Computed values

We ran RPA@r2SCAN on W₃GaC₂ (space group #194) and found that its heat of formation is 0.14 eV/atom.
When Cu₂MnCl₄ (space group #82) is calculated with SCAN, the electron effective mass is 0.36 m0.
When Pb4H6Cl10Si4 (space group P-1) (at 3 GPa) is calculated with HISS, the calculated band gap is 2.66 eV.
We ran PET-OMAD-S (machine-learned potential) on Ga₅InP₄Sb₂ (space group #156) and found that its elastic stiffness c44 is 23.73 GPa, its Poisson's ratio (Voigt–Reuss–Hill average) is 0.296, its empirically estimated Vickers hardness is 4.551 GPa, its speed of sound (longitudinal, polycrystalline) is 4.619 km s⁻¹, its speed of sound (shear waves, polycrystal) is 2.487 km s⁻¹ and its elastic-constant Debye temperature TD is 288.2 K.
When MoRu4Al3 (space group P4/mmm) is calculated with DFT-PBEsol, the wavenumber of the lowest-lying optical phonon at the Brillouin zone centre (negative if imaginary) is 140.5 cm^-1.
When Pt5Co2Sn (space group I4/mmm) is calculated with DFT (LDA), the calculated band gap is 0.00 eV.
We ran r2SCAN+D3(BJ) on HfTaSnSe6 (space group P3m1) and found that its heat of formation is -0.94 eV/atom.
When HfTiVSe₆ (space group #156) is calculated with PBEsol+SOC, the D(E) averaged from about 0.2 eV below to about 0.2 eV above EF is 0.377 states/eV per atom, the highest spin moment of any atom is 1.211 μ_B and the maximum absolute local orbital moment is 0.014 μ_B.
When Mg3BN3 (space group P4/mmm) (+0.5% uniaxial strain along [001]) is calculated with DFT-PBEsol, the average volume per atom is 10.7 Å3/atom. Measurements on unstrained Mg3BN3 (P63/mmc) find a volume of 12.46 Å³/atom (diffraction).
When ordered Ge₀.₅Sn₀.₂₅Si₀.₂₅O₂ (space group #44) is calculated with DFT-PBEsol, the average volume per atom is 9.7 Å3/atom.
We ran optB88-vdW on CsBH₂F₂ (space group #1) (remark: doubtful) and found that its harmonic mean of the directional hole effective masses is 9.113 m0.
When NS₂ (space group #102) is calculated with HSE06+D3(BJ), the calculated direct gap Eg,dir is 2.318 eV.
We ran DFT-r2SCAN on Cu4Ag3Sn3 (space group P3m1) (on the lattice of Cu4In3Sn3) and found that its average nearest-neighbor distance is 2.614 Å and its ⟨dNN⟩ (Ag site, 10-fold coordination) is 2.982 Å.
We ran rev-vdW-DF2 on C6H8Te4 (space group P1) (at 4 GPa) and found that its harmonic mean of the directional hole effective masses is 0.847 m0.
We ran DFT-PBEsol on Pd₆NiBi (space group #123) and found that its magnetic moment is 0.16 μB/atom.
We ran r2SCAN+SOC on BaPdAuGa (space group #160) (on the lattice of BaPdCuGa) and found that its D(E) averaged from about 0.2 eV below to about 0.2 eV above EF is 0.512 states/eV per atom.
When La3CuZrS7 (space group P63) (-2.4% biaxial strain in the (10-10) plane) is calculated with DFT-PBEsol, the harmonic mean of the directional hole effective masses is 1.111 m0, the E_strain is 6.737 meV per atom and the average of the two in-plane principal stresses (tension taken as positive) is -2.041 GPa.
We ran rev-vdW-DF2 on CoAgSn₆ (space group #148) and found that its D(E) averaged from about 0.2 eV below to about 0.2 eV above EF is 0.494 states/eV per atom.
We ran PBEsol+U+SOC on RbPrS₂ (space group #166) (-0.75% biaxial strain in the (0001) plane) and found that its magnetic moment is 0.48 μB/atom.
When MgTiPt₆ (space group #123) is calculated with DFT (LDA), the D(E) averaged from about 0.2 eV below to about 0.2 eV above EF is 0.651 states/eV per atom.
We ran r2SCAN+D4 on C₁₄H₈Se₂ (space group #14) and found that its average volume per atom is 11.6 Å3/atom. When it is measured, the volume is 12.07 Å³/atom (298 K, diffraction).
We ran DFT-PBEsol on NaBaSrO₆At (space group #216) and found that its heat of formation is -1.78 eV/atom.
We ran DFT-PBEsol on Ba3ZnAs2O (space group P4/mmm) (at 0.5 GPa) and found that its median optical transition energy E_med is 3.423 eV.
We ran HSEsol on ordered HgBe₂Se₀.₅Te₂.₅ (space group #156) and found that its calculated direct gap Eg,dir is 0.701 eV.
We ran DFT-r2SCAN on RuNi₂Cu₂ (space group #44) and found that its average volume per atom is 11.6 Å3/atom.
When HfZrPdS₆ (space group #1) is calculated with HLE16 (remark: doubtful), the harmonic mean of the directional hole effective masses is 1.414 m0.
We ran r2SCAN+rVV10 on ordered FeI₂.₅Br₀.₅ (space group #8) (on the lattice of Ir2I5Br) and found that its average nearest-neighbor distance is 2.670 Å and its ⟨dNN⟩ (Fe site, 6-fold coordination) is 2.712 Å.
When Cr₆WSi (space group #200) is calculated with DFT-HSE06, the Poisson's ratio (Voigt–Reuss–Hill average) is 0.324, the speed of sound (longitudinal, polycrystalline) is 6.870 km s⁻¹, the speed of sound (shear waves, polycrystal) is 3.505 km s⁻¹ and the elastic-constant Debye temperature TD is 511.9 K.
We ran PET-OMAD-S (machine-learned potential) on TiNb₃CN₃ (space group #156) (+1.6% biaxial strain in the (0001) plane, other dimensions held) and found that its E_strain is 8.893 meV per atom and its average of the two in-plane principal stresses (tension taken as positive) is 8.241 GPa.
When MnCoGe (space group #62) (+2.25% shear strain between [100] and [001]) is calculated with DFT-r2SCAN, the D(E) averaged from about 0.4 eV below to about 0.4 eV above EF is 0.354 states/eV per atom, the spin polarization P close to the Fermi level is -8.88 % and the highest spin moment of any atom is 3.445 μ_B. Experiment gives unstrained MnCoGe (Pnma) an ordered moment of 3.54 μB (for Mn, 1.2 K, neutron powder diffraction).
When TaCuSi (space group #194) is calculated with optB86b-vdW, the D(E) averaged from about 0.2 eV below to about 0.2 eV above EF is 0.304 states/eV per atom.
We ran r2SCAN+D3(BJ) on TiP2O6F2 (space group P-3m1) (remark: doubtful) and found that its electron effective mass is 1.49 m0.